crystal, symmetry, system, theory, remark, result, measured
AsGaSe2Te, -, "nanosheet, in-plane εxx = εyy = +1.5%", DFT-LDA, -, "energy relative to the unstrained cell 3.716 meV/atom; mean in-plane stress, positive in tension 1.543 N/m", -
AgCuBr2, P3m1, -, r2SCAN meta-GGA, -, mean electron effective mass 0.19 electron masses, -
Sb2TiAlO6, Pmm2, at 5 GPa, DFT (PBEsol), -, volume 12 Å³ per atom, -
ThSb2, P4/nmm, biaxially strained by -0.75% in the (110) plane, r2SCAN meta-GGA, -, "density of states within about 0.2 eV of the Fermi level 0.357 states/eV per atom; energy relative to the unstrained cell 1.890 meV/atom; mean in-plane stress, positive in tension -1.307 GPa", -
Fe3Pd2, I4/mmm, -, PET-OMat-S (machine-learned potential), without LO-TO splitting, highest zone-center phonon frequency 256 cm⁻¹, -
HfZrTiTe6, R3, -, DFT-LDA, -, volume 27 Å³ per atom, -
Ti2V2Si3Ge, Pm, +2.4% uniaxial strain along [100], r2SCAN meta-GGA, -, lattice constant a 5.024 Å; lattice constant b 3.622 Å; lattice constant c 6.314 Å; density 5.124 g/cm³; mean distance to the nearest neighbour 2.473 Å; shortest distance from Ti to its first shell of neighbours 2.534 Å, -
K2NiF6, Fm-3m, -, CHGNet 0.3.0 (machine-learned potential), -, longitudinal speed of sound in a polycrystal 3.496 km/s; transverse speed of sound in a polycrystal 1.852 km/s; elastic Debye temperature 247.9 K, -
V2O5, I4/mmm, at 10 GPa, DFT (PBE), -, calculated band gap 0.0 eV, "V2O5 (orthorhombic Pmmn) at ambient pressure: optical gap 2.08 eV (powder, 300 K, UV-vis diffuse reflectance)"
CsLuC2O6, C2/c, +2% axial strain in the [100] direction, r2SCAN meta-GGA, -, lattice constant a 9.185 Å; lattice constant b 9.630 Å; lattice constant c 7.619 Å; density 4.632 g/cm³; mean distance to the nearest neighbour 1.549 Å; shortest distance from O to its first shell of neighbours 1.286 Å, -
CrPtTe4, P2/m, at 2 GPa, rev-vdW-DF2, -, volume 25 Å³ per atom, -
Sc2GaAlO6, P-6m2, +1.2% axial strain in the [11-20] direction, DFT (PBEsol), -, "energy relative to the unstrained cell 0.938 meV/atom; uniaxial stress, positive in tension 2.510 GPa", -
Ga3AlN4, P-43m, biaxially strained by +2% in the (001) plane, DFT (PBEsol), -, static dielectric constant 10, -
HfZrO4, Pc, external pressure of 8 GPa, DFT (PBE), -, calculated band gap 4.1 eV, -
Zr4CdGeC2, P-6m2, -, PET-MAD-S 1.6 (machine-learned potential), -, shear modulus (Hill average) 60.44 GPa; Young's modulus (Hill average) 154.9 GPa; elastic constant C11 230.1 GPa; elastic constant C12 59.77 GPa; elastic constant C13 66.28 GPa; elastic constant C33 217.0 GPa, -
B2 TlBr, -, -, DFT (PBEsol), -, lattice constant a 3.908 Å; density 7.909 g/cm³; mean distance to the nearest neighbour 3.384 Å, "a = 3.968 Å (CsCl type), density 7.56 g/cm³ (cubic, 298 K)"
HfTi2MoO8, Cmmm, -, DFT (PBE), -, density of states within about 0.4 eV of the Fermi level 0.302 states/eV per atom; spin polarisation near the Fermi level 63.26 %; largest spin moment on one atom 1.216 μB, -
MgMnCl4, -, nanosheet, PET-OMat-S (machine-learned potential), -, formation energy -1.7 eV per atom, -
HfVS4, P-4m2, -, DFT (PBE), -, calculated band gap 0.0 eV, -
Si2CGe, R3m, biaxially strained by +4.5% in the (0001) plane, DFT (PBEsol), -, volume 17 Å³ per atom, -
WCo2Al, Fm-3m, moments aligned ferromagnetically, DFT (PBE), -, net magnetic moment 0.5 μB per atom, -
WSeO6, Fm-3m, -, DFT (PBEsol), doubtful, mean electron effective mass 0.31 electron masses, -
CuNb, Pm-3m, -, DFT-LDA, -, calculated band gap 0.0 eV, -
CoIr, R-3m, -, r2SCAN meta-GGA, not the ground state, calculated band gap 0.0 eV, -